Simulation summary

Calculations on La8GeSb5 in I-4 with r2SCAN+rVV10 yield a modulus of rigidity of 29 GPa and a Young's modulus of 75 GPa.
With DFT-r2SCAN, we obtain for the (10-14) face of SrErS2 in #166 a surface energy of 0.61 J/m^2.
Calculations on Cu3GeS4 in #215 with r2SCAN+rVV10 yield an atomic volume of 17.7 A^3/atom. Experimentally, Cu3GeS4 (C2/c) has a volume of 28.57 Å³/atom (296 K, diffraction).
With r2SCAN+U, we obtain for NiPtO2 in #53 a crystallographic density D_x of 9.94 g/cc and a ΔE vs. competing phases of 59 meV per atom.
Calculations on CuScSe2 in #156 with HSEsol yield a calculated minimum direct energy gap of 2.24 eV, a crystallographic density D_x of 5.40 g/cc and a ΔE vs. competing phases of 12 meV per atom. In experiments on CuScSe2 (trigonal, P-3), the density is 5.39 g/cm³ (X-ray).
With DFT-r2SCAN, we obtain for Cs8AlO4 in Ibam a crystallographic density D_x of 2.93 g/cc, a ΔE vs. competing phases of -8 meV per atom, a crystal binding energy relative to isolated atoms of 3.01 eV/atom and a DOS(E_F) of 0.30 per eV per atom.
Calculations on PbLaBi3Nb2O11Te in #12 with DFT-r2SCAN yield a net magnetic moment μ of 0.00 μB/atom.
Calculations on SrMgZnP2 in P3m1 with DFT-HSE06 yield a calculated band gap of 1.82 eV.
Calculations on LaTe2 in P4/nmm with r2SCAN+rVV10 yield a K_0 of 59 GPa.
With DFT-r2SCAN, we obtain for Rh6Sn5Bi in #11 an atomic volume of 19.1 A^3/atom.
With DFT-r2SCAN, we obtain for Ba2BiAlTe3Se2 in P21/c a modulus of rigidity of 15 GPa and a Young's modulus of 37 GPa.
Calculations on BaZnBr4 in #52 (temperature: 300) with Boltzmann equation in PET-MAD, on a structure that the potential relaxed and DFT didn't yield a relative weight of the Wigner coherence term in κ_lat at room temperature (BTE with an ML interatomic potential) of 34.85 %, a fraction of the scattering of heat-carrying phonons arising from four-phonon (4ph) processes at room temperature in a Boltzmann transport calculation with a machine learning interatomic potential (MLIP) of 19.9 %, a MLIP-BTE mean free path Λ_50 at 50% thermal conductivity accumulation at room temperature of 5.7 nm, a lattice thermal conductivity along the a axis at room temperature from the Boltzmann transport equation with a machine learning interatomic potential of 0.52 W m⁻¹ K⁻¹, a κ_L along b at room temperature (BTE, MLIP) of 0.48 W m⁻¹ K⁻¹ and a lattice thermal conductivity along the c axis at room temperature (BTE, MLIP) of 0.34 W m⁻¹ K⁻¹.
With DFT-r2SCAN, we obtain for Y8Si6H7Br8F21 in #1 a crystallographic density D_x of 3.63 g/cc and a crystal binding energy relative to isolated atoms of 4.84 eV/atom.
With DFT-r2SCAN, we obtain for Os3IrSi4 in #146 (remark: the magnetic order is undecided) a largest site-resolved magnetic moment of 0.20 μ_B, a volume magnetization μ_0M of 0.09 T, an absolute value of the spin polarization at E_F of 32 % and a min(E_non-FM) − E_FM of 3 meV per magnetic atom.
Calculations on LaCd9Zn2 in #141 with DFT-r2SCAN yield an atomic volume of 21.3 A^3/atom.
With r2SCAN+rVV10, we obtain for the (11-20) surface of Co2AlRh3S8 in R-3m a surface energy of 1.31 J/m^2.
Calculations on orthorhombic InS in Pnnm with r2SCAN+rVV10 yield a formation energy of -0.71 eV/atom. Experiment gives it a formation enthalpy of -138.1 kJ/mol (298.15 K).
Calculations on ZnPo in F-43m with r2SCAN+rVV10 yield a K_0 of 45 GPa.
With Boltzmann equation in PET-OMat, on a structure that the potential relaxed and DFT didn't, we obtain for Cu3Pt2O5 in #84 (temperature: 300, grain: 50) a relative weight of the Wigner coherence term in κ_lat at room temperature (BTE with an ML interatomic potential) of 1.65 %, a fraction of the scattering of heat-carrying phonons arising from four-phonon (4ph) processes at room temperature in a Boltzmann transport calculation with a machine learning interatomic potential (MLIP) of 9.5 %, a MLIP-BTE mean free path Λ_50 at 50% thermal conductivity accumulation at room temperature of 127.7 nm, a lattice thermal conductivity along the a axis at room temperature from the Boltzmann transport equation with a machine learning interatomic potential of 14.56 W m⁻¹ K⁻¹, a κ_L along b at room temperature (BTE, MLIP) of 14.56 W m⁻¹ K⁻¹ and a lattice thermal conductivity along the c axis at room temperature (BTE, MLIP) of 23.02 W m⁻¹ K⁻¹.
Calculations on calcite-type gallium borate with DFT-r2SCAN yield a crystallographic density D_x of 4.96 g/cc, a ΔE vs. competing phases of -29 meV per atom and a crystal binding energy relative to isolated atoms of 5.82 eV/atom.
Calculations on K5CuO4 in P21/c with r2SCAN+U yield a crystallographic density D_x of 2.93 g/cc and a ΔE vs. competing phases of 54 meV per atom.
With DFT-r2SCAN, we obtain for TlSbO2 in #82 a crystallographic density D_x of 7.48 g/cc, a ΔE vs. competing phases of 23 meV per atom and a crystal binding energy relative to isolated atoms of 3.76 eV/atom.
Calculations on C12H11BNF3 in #1 with G0W0 from r2SCAN, before the exciton yield a calculated E_g (G0W0, no excitonic correction) of 3.76 eV.
Calculations on Ba2Pb in #225 (start: HSE06) with G0W0 from HSE06 with spin-orbit coupling yield a G0W0 class margin of 0.42 eV and an E_inv (G0W0, negative for inverted bands) of 0.42 eV.